DFT results

At the SCAN level, ScInN2 (Cmmm) (remark: doubtful: it includes the strain energy of another functional's geometry) shows a relative energy E_rel (reference: Amm2 ordering) of 5.978 meV atom⁻¹.

According to DFT (LDA), a 2D sheet of Mg₂H₂O₃ has a VBM depth below vacuum of 3.74 eV.

At the DFT-r2SCAN level, HfWTi₂O₈ (Pmm2) (under biaxial strain of -1.5% in the (001) plane) shows a calculated VBM–CBM gap of 0.00 eV.

According to SevenNet-0 (machine-learned potential), AgCrSeTe (R3m) has a G_VRH of 8.29 GPa, a VRH-averaged elastic modulus E of 23.67 GPa, an elastic constant C11 of 70.92 GPa, an elastic constant C12 of 41.22 GPa, an elastic constant C13 of 42.20 GPa and an elastic constant C33 of 105.7 GPa.

According to DFT-PBEsol, InBN₂ (P3m1) (remark: doubtful) has a static dielectric constant of 24.4.

According to rev-vdW-DF2, Cu₂WS₄ (P-42m) (under biaxial strain of -1.5% in the (001) plane) has a ΔE vs. the undeformed cell of 4.153 meV atom⁻¹ and an average in-plane stress (σ_xx + σ_yy)/2 (tensile > 0) of -1.869 GPa.

In experiments on YTaO4 (M' monoclinic, P2/c), the formation enthalpy is -2067 kJ/mol, or -3.571 eV/atom (powder, 298 K, oxide melt solution calorimetry with literature oxide enthalpies). According to DFT-r2SCAN, YTaO₄ (P-4m2) (remark: doubtful: it includes the strain energy of another functional's geometry) has a ΔE_f of -3.33 eV per atom.

At the DFT-PBEsol level, AlAsO₄ (I-4) (under biaxial strain of -1.6% in the (001) plane) shows a CBM effective mass of 0.58 m0.

According to DFT (LDA), Ga2Pb (P-3m1) has a volume per atom of 22.5 Å³ per atom.

According to vdW-DF2, ZrHf₃Si₄ (Pmm2) (under 3 GPa pressure) has an electronic density of states near the Fermi level (within about 0.2 eV) of 0.433 states/eV per atom.

At the RPBE level, Mg2Hg3Se5 (Imm2) (remark: without LO-TO splitting) shows a maximum zone-center phonon frequency (no LO-TO splitting) of 278 cm^-1.

As measured, unstrained NiSc (Pm-3m) has a volume of 15.94 Å³/atom (diffraction). At the DFT-PBEsol level, NiSc (Pm-3m) (under biaxial strain of -3% in the (001) plane) shows a volume per atom of 14.7 Å³ per atom.

According to TPSS, SnGe₂SeTe₂ (P-3m1) has a calculated VBM–CBM gap of 0.00 eV.

According to DFT-HSE06, Ga₂AlPAs₂ (P3m1) has a calculated VBM–CBM gap of 1.87 eV.

At the DFT-PBEsol level, Hg₂Zn₃SeTe₄ (Imm2) shows a volume per atom of 29.4 Å³ per atom.

According to WC, TiCrC (R3m) has a volume per atom of 11.1 Å³ per atom.

According to PET-MAD-S 1.6 (machine-learned potential), Sc3GaN4 (R-3m) has a G_VRH of 130.8 GPa, a VRH-averaged elastic modulus E of 326.2 GPa, an elastic constant C11 of 429.2 GPa, an elastic constant C12 of 128.6 GPa, an elastic constant C13 of 96.93 GPa and an elastic constant C33 of 430.5 GPa.

According to DFT-PBE, Cd5S4Se (I-4m2) has a calculated direct band gap of 0.954 eV.

At the DFT-PBE level, Fe3Co8Si5 (Pm-3m) shows an a of 5.611 Å.

At the DFT-PBE level, Li₄H₃O₃Br (P2₁/m) (remark: without LO-TO splitting) shows a maximum zone-center phonon frequency (no LO-TO splitting) of 3670 cm^-1.

At the DFT-PBEsol level, LuO₂ (P4/nmm) shows an electronic density of states near the Fermi level (within about 0.2 eV) of 0.329 states/eV per atom.

Experiment gives ZnO (P63mc) a bulk modulus of 142.4 GPa (wurtzite). At the DFT-PBE level, zincite (ZnO) shows a bulk modulus B_0 of 129 GPa.

In experiments on TaAl3 (I4/mmm), the volume is 15.75 Å³/atom (293 K, diffraction). According to SCAN, D022 TaAl₃ (I4/mmm) has a volume per atom of 15.5 Å³ per atom.

According to DFT-PBEsol, AlGa₂P₃ (I-4m2) has a calculated direct band gap of 1.669 eV.